DFT results

27H-silicon carbide, -0.5% uniaxial deformation along [11-20]; EDIP (force field); volume per atom 10.3 Å³/atom [expt.: unstrained SiC (R3m): volume = 10.34 Å³/atom (diffraction)]
SrPdIn (Pnma); HSE; volume per atom 25.1 Å³/atom
AuUC<sub>2</sub> (P4/nmm); GGA-PBEsol; volume per atom 14.2 Å³/atom
Pt4NiCu3 (P4/mmm); GGA-PBEsol; volume per atom 13.2 Å³/atom
Ni2Pd4Co3In3 (P3m1); r²SCAN; volume per atom 14.8 Å³/atom
Sn<sub>4</sub>Au<sub>4</sub>SrBa (P4mm); PET-OMat-S (machine-learned potential); volume per atom 26.7 Å³/atom
MnPb<sub>4</sub>Se<sub>2</sub>Te<sub>3</sub> (I4mm), (001) in-plane biaxial strain of -1.2%; MACE-MPA-0 (machine-learned potential) (remark: not the ground state); volume per atom 30.8 Å³/atom
Co<sub>7</sub>Mn (Fm-3m), (001) in-plane biaxial strain of +1%; GGA-PBEsol; volume per atom 10.5 Å³/atom
AuHf<sub>4</sub>GeC<sub>2</sub> (P-6m2); HSE; volume per atom 16.2 Å³/atom
Al<sub>6</sub>CoFeCr<sub>4</sub> (Amm2); PET-OMat-S (machine-learned potential) (remark: not the ground state); volume per atom 13.1 Å³/atom
GaKGeO<sub>4</sub> (I-4), I-4 site ordering, fraction of unlike pairs = 100%; GGA-PBEsol; volume per atom 16.0 Å³/atom
Sn<sub>3</sub>Y (P4/mmm); PET-OMat-S (machine-learned potential); volume per atom 26.4 Å³/atom
RhPtMg<sub>4</sub> (Cmmm); GGA-PBEsol; volume per atom 17.2 Å³/atom
Ti<sub>6</sub>Sc<sub>2</sub>N (Fm-3m), +3% uniaxial deformation along [001]; CHGNet 0.3.0 (machine-learned potential); volume per atom 17.1 Å³/atom
BiGaRh<sub>2</sub>Nb<sub>2</sub> (I-42d); vdW-DF2; volume per atom 21.1 Å³/atom
C40 tantalum disilicide, +1% uniaxial deformation along [11-20]; AM05; volume per atom 14.3 Å³/atom [expt.: unstrained TaSi2 (P6422): volume = 14.47 Å³/atom (diffraction)]